With bond-order (force field), we obtain for zincblende ZnTe ((111) plane strained biaxially by -1%) an atomic volume of 27.1 A^3/atom. In experiments on unstrained ZnTe (F-43m), the volume is 28.08 Å³/atom (diffraction).
Calculations on CdSn3S4 (R-3m) (+3% axial strain in the [0001] direction) with DFT (PBE) yield an atomic volume of 24.2 A^3/atom.
Calculations on GeSi3O8 (C2) with SevenNet-l3i5 (machine-learned potential) yield an atomic volume of 15.4 A^3/atom.
Calculations on tetragonal TlS (I4/mcm) with DFT (PBE) yield an atomic volume of 28.1 A^3/atom. Measurements on it find a volume of 25.76 Å³/atom (diffraction).
With r²SCAN+D3(BJ), we obtain for MoReS4 (P-6m2) an atomic volume of 17.9 A^3/atom.
Calculations on bronze-phase TiO2 ((001) plane strained biaxially by -3%) with Buckingham (force field) yield an atomic volume of 11.4 A^3/atom. Measurements on unstrained TiO2 (P42/mnm) find a volume of 10.38 Å³/atom (diffraction).
Calculations on BiIn3O6 (R3) (+3% uniaxial strain along [11-20]) with DFT (PBE) yield an atomic volume of 14.3 A^3/atom.
Calculations on Hf2ZrSiO8 (R3m) with DFT (PBE) yield an atomic volume of 10.4 A^3/atom.
With PET-OMAD-S (machine-learned potential), we obtain for chalcopyrite MgSiAs2 (I-42d) an atomic volume of 23.4 A^3/atom.
Calculations on RuNiGeSi (P2_1) with DFT (PBE) yield an atomic volume of 13.1 A^3/atom.
With Stillinger-Weber (force field), we obtain for HgZn2S2Se (Imm2) an atomic volume of 22.4 A^3/atom.
Calculations on TiSi3O8 (P3m1) with SevenNet-0 (machine-learned potential) yield an atomic volume of 19.0 A^3/atom.